DFT results

CePtGa3 [I-4m2] | PBEsol | lattice constant a 4.155 Å | cell parameter along the c axis 10.61 Å | density ρ 9.867 g/cc | mean nearest-neighbour (NN) spacing 2.615 Å
Fe5Pt2Ni4Ag [Pmm2, no. 25] | PBEsol | lattice constant a 3.672 Å | lattice constant b 3.687 Å | cell parameter along the c axis 10.75 Å | density ρ 11.55 g/cc | mean nearest-neighbour (NN) spacing 2.549 Å | shortest center-to-vertex distance in the Ni coordination polyhedron 2.537 Å
WMoO6 [P21/m], -2% biaxial strain in the (001) plane | rVV10 | lattice constant a 3.797 Å | lattice constant b 3.670 Å | cell parameter along the c axis 14.68 Å | density ρ 6.102 g/cc | mean nearest-neighbour (NN) spacing 1.788 Å | shortest center-to-vertex distance in the Mo coordination polyhedron 1.690 Å
WMo4 [Fmmm, no. 69] | PBE | lattice constant a 3.167 Å | lattice constant b 4.484 Å | cell parameter along the c axis 22.37 Å | density ρ 11.87 g/cc | mean nearest-neighbour (NN) spacing 2.738 Å | shortest center-to-vertex distance in the W coordination polyhedron 2.745 Å
NiAs-type MoN [P63/mmc, no. 194], -0.5% biaxial strain parallel to (0001) | PBEsol | lattice constant a 2.817 Å | cell parameter along the c axis 5.663 Å | density ρ 9.384 g/cc | mean nearest-neighbour (NN) spacing 2.156 Å | shortest center-to-vertex distance in the N coordination polyhedron 2.156 Å | longest N–X distance (X = first-shell neighbor) 2.156 Å [expt.: unstrained MoN (hexagonal): density = 9.2 g/cm³ (298 K)]
Ca2SiCO6 [R32, no. 155], -1.2% biaxial strain parallel to (0001) | PBE | lattice constant a 5.201 Å | cell parameter along the c axis 17.21 Å | density ρ 2.671 g/cc | mean nearest-neighbour (NN) spacing 1.619 Å | shortest center-to-vertex distance in the C coordination polyhedron 1.304 Å | longest C–X distance (X = first-shell neighbor) 1.304 Å
SrCuZnGe2 [I-4m2, no. 119] | PBEsol | lattice constant a 4.216 Å | cell parameter along the c axis 10.47 Å | density ρ 6.459 g/cc | mean nearest-neighbour (NN) spacing 2.651 Å | shortest center-to-vertex distance in the Cu coordination polyhedron 2.505 Å | longest Cu–X distance (X = first-shell neighbor) 2.505 Å
orthorhombic TiNiSi [Pnma, no. 62], -2% biaxial strain parallel to (001) | PBEsol | lattice constant a 5.969 Å | lattice constant b 3.554 Å | cell parameter along the c axis 7.051 Å | density ρ 5.979 g/cc | mean nearest-neighbour (NN) spacing 2.354 Å | shortest center-to-vertex distance in the Ni coordination polyhedron 2.271 Å [expt.: TiNiSi (Pnma): a = 6.139 Å (powder, Guinier X-ray diffraction, on the paper's own axes)]
ScVGe4 [F222] | PBEsol | lattice constant a 5.019 Å | lattice constant b 8.587 Å | cell parameter along the c axis 8.822 Å | density ρ 6.751 g/cc | mean nearest-neighbour (NN) spacing 2.635 Å
Co2Pt5NiSi8 [Cm, no. 8] | PBEsol | lattice constant a 11.74 Å | lattice constant b 6.921 Å | cell parameter along the c axis 5.351 Å | density ρ 10.52 g/cc | mean nearest-neighbour (NN) spacing 2.319 Å | β (conventional cell) 90.01 degrees
YSc4InN6 [C2/m, no. 12], +2.4% biaxial strain parallel to (001) | r²SCAN | lattice constant a 5.762 Å | lattice constant b 10.06 Å | cell parameter along the c axis 5.579 Å | density ρ 5.106 g/cc | mean nearest-neighbour (NN) spacing 2.266 Å | shortest center-to-vertex distance in the Y coordination polyhedron 2.334 Å
WMo3N4 [P-3m1, no. 164] | PBE | lattice constant a 2.855 Å | cell parameter along the c axis 11.46 Å | density ρ 10.83 g/cc | mean nearest-neighbour (NN) spacing 2.167 Å | shortest center-to-vertex distance in the W coordination polyhedron 2.216 Å | longest W–X distance (X = first-shell neighbor) 2.216 Å